crystal  space group  case  measured  functional  remark  result
B2 CoGa  -  [001], [110] shear strain component = +6.75%  -  SevenNet-l3i5 (machine-learned potential)  -  lowest optical phonon at the zone centre (negative if imaginary) 196.4 cm⁻¹
SnSi₅  I-4m2  under 4.5 GPa  -  r2SCAN meta-GGA  -  lowest optical phonon at the zone centre (negative if imaginary) 85.92 cm⁻¹; mean lattice thermal conductivity at 300 K 50.34 W/(m K); lattice thermal conductivity across the c axis at 300 K 58.39 W/(m K); mean lattice thermal conductivity at 300 K with a single isotope of each element 55.07 W/(m K)
InGa3Al2As6  Cm  -  -  PET-OMAD-S (machine-learned potential)  -  volume 23.7 Å³/atom
AgGaSe₂O₈  C2/m  under biaxial strain of -2% in the (001) plane  -  r2SCAN+D3(BJ)-ATM  -  volume 12.7 Å³/atom
LuAu₄Sn  P6/mmm  -  -  WC  -  density of states within about 0.2 eV of the Fermi level 0.416 states/eV per atom
Sb₂Al₃N₅  I-4m2  under 3 GPa  -  HSE06 hybrid DFT  -  calculated band gap 0.00 eV
Sc₂NiGa₃  P3m1  -  -  MACE-MPA-0 (machine-learned potential)  -  energy of formation -0.62 eV/atom
AlN  Fm-3m  -  AlN (P63mc): volume 10.43 Å³/atom (diffraction)  DFT-LDA  -  volume 8.1 Å³/atom
HgTe  Pnma  -  HgTe (F-43m): volume 33.85 Å³/atom (diffraction)  DFT-LDA  -  volume 31.5 Å³/atom
CdSc₂In  C2/m  -  -  r2SCAN meta-GGA  -  density of states within about 0.4 eV of the Fermi level 0.715 states/eV per atom; highest zone-centre vibration of the computed cell 241.3 cm⁻¹
zinc-blende GeC  F-43m  -  -  GFN1-xTB (tight binding)  -  calculated band gap 3.02 eV
RbNaTe  P4/nmm  -  -  PBEsol+D3(BJ)+SOC  -  mean electron mass 0.21 m_e
ordered PbSe₀.₈Te₀.₂  C2/m  +1.5% [001] uniaxial strain, lateral dimensions fixed  -  GFN1-xTB (tight binding)  -  lowest optical phonon at the zone centre (negative if imaginary) -64.84 cm⁻¹
RbNbCl₆  R-3  under 8 GPa  -  GGA-PBEsol  -  volume 21.0 Å³/atom
ordered RhCd₀.₅Zn₁.₅  Cmmm  -  -  r2SCAN meta-GGA  -  volume 14.4 Å³/atom
MnSb₂  I4/mcm  -  -  HSEsol  doubtful  spin polarisation near the Fermi level -2.62 %
CdS  P3₁21  -  CdS (F-43m): highest zone-centre phonon 246 cm⁻¹ (film, 4.1 nm, 100 K, in situ resonant Raman)  HISS  doubtful: this method may have relaxed the cell to another structure than the given one; without LO-TO splitting  top optical phonon 311 cm-1
Cs2KNa3H4F2  C2  -  -  GGA-PBEsol  -  hole mass (harmonic mean over directions) 1.606 m_e; shear modulus (Hill average) 11.02 GPa; Young's modulus (Hill average) 27.83 GPa; highest zone-centre vibration of the computed cell 902.6 cm⁻¹; Poisson's ratio (Hill average) 0.263; longitudinal speed of sound in a polycrystal 3.436 km/s
Hf₃SeS₄Te  P1  -  -  r2SCANh  doubtful: it includes the strain energy of another functional's geometry  energy of mixing from Hf3Se5Te and Hf3S5Te in the R3 structure -0.693 meV/atom
V₃Rh₂Pt  P4/mmm  -  -  OFR2  -  density of states within about 0.2 eV of the Fermi level 1.016 states/eV per atom
CoAuP  P4/nmm  -  -  r2SCAN meta-GGA  -  volume 14.0 Å³/atom
AgMnO₂  P2/c  -  -  r2SCAN meta-GGA  -  net moment 0.13 μB/atom
2H-SiC  P6₃mc  under biaxial strain of +0.75% in the (11-20) plane  -  Tersoff (force field)  -  energy relative to the unstrained cell 2.008 meV/atom; mean in-plane stress, positive in tension 4.199 GPa
AuBiO₂  C2/m  -  -  GGA-PBEsol  -  static permittivity 25.8
ZrF4  Fdd2  -  ZrF4 (monoclinic, C2/c): density 4.6 g/cm³ (single crystal)  r2SCAN meta-GGA  -  lattice constant a 9.674 Å; lattice constant b 10.59 Å; lattice constant c 5.748 Å; density 3.772 g/cm³; mean distance to the nearest neighbour 1.971 Å
MgCoB  P4/nmm  -  -  PET-OMat-S (machine-learned potential)  without LO-TO splitting  top optical phonon 526 cm-1
SrAgSCl  P4/nmm  uniaxial strain ∥ [001]: +1.2%  -  r2SCAN meta-GGA  -  mean transverse strain -0.379 %
SeS₃  P1  -  -  r2SCAN+D3(BJ)  -  highest zone-centre vibration of the computed cell 530.1 cm⁻¹; energy of mixing from S and Se in the C2221 structure 15.21 meV/atom
Cs2KRbAg2P2  Pm  -  -  r2SCAN meta-GGA  -  energy of formation -0.42 eV/atom
ordered Mg₁.₇₅Zn₀.₂₅Ge  P-43m  -  -  SCAN  -  calculated band gap 0.00 eV
B2 PdCu  -  -  volume 13.34 Å³/atom (diffraction)  GGA-PBEsol  -  volume 13.0 Å³/atom
AlSe  R3m  -  -  rev-vdW-DF2  -  calculated smallest direct gap 1.884 eV